Simulation summary

C7H4OClF(001) surface (space group P21/c)
functional: r²SCAN+rVV10
E_surf: 0.12 J/m²

reidite (zirconium orthosilicate) (space group I41/a)
functional: the RPA on formation and cohesion (on r²SCAN's orbitals)
remark: from hcp Zr
RPA energy of formation ΔEf: -3.35 eV/atom
experimental value: ZrSiO4 (I41/amd): formation enthalpy -2024 kJ/mol (298 K, NIST-JANAF thermochemical tables)

Sr2SeCl2 (space group P-3m1)
functional: r²SCAN
elastic shear modulus: 17 GPa
Young's modulus (Y): 43 GPa

Pb3TiO5 (space group P21)
functional: r²SCAN+rVV10
density: 8.02 g/cm^3
energy above the convex hull of competing phases: 47 meV per atom
E_coh: 5.13 eV/atom

Fe7Al12(101) surface (space group P-1)
functional: PBEsol
WF: 4.21 eV

MnCo2Ga4 (space group P4/mmm)
functional: r²SCAN
formation energy from the elements: -0.19 eV/atom

AgCuAl2Se4 (space group I-42m)
functional: HSE06
formation energy from the elements: -0.76 eV/atom

Sc2Se3 (scandium sesquiselenide) (space group Fddd)
functional: r²SCAN+rVV10
formation energy from the elements: -1.98 eV/atom

alpha-disodium molybdate
functional: HSE06
calculated bandgap energy: 5.98 eV
experimental value: optical gap 4.57 eV (absorption edge from [F(R)hv]^2 plot, UV-Vis diffuse reflectance)

BiScTe3(0001) surface (space group R3m)
functional: r²SCAN+rVV10
E_surf: 0.23 J/m²

MnCo3Ge2(11-20) surface (space group P-3m1)
functional: r²SCAN
WF: 4.50 eV

LiPtAl2 (space group Fm-3m)
functional: PBEsol
elastic shear modulus: 67 GPa
Young's modulus (Y): 173 GPa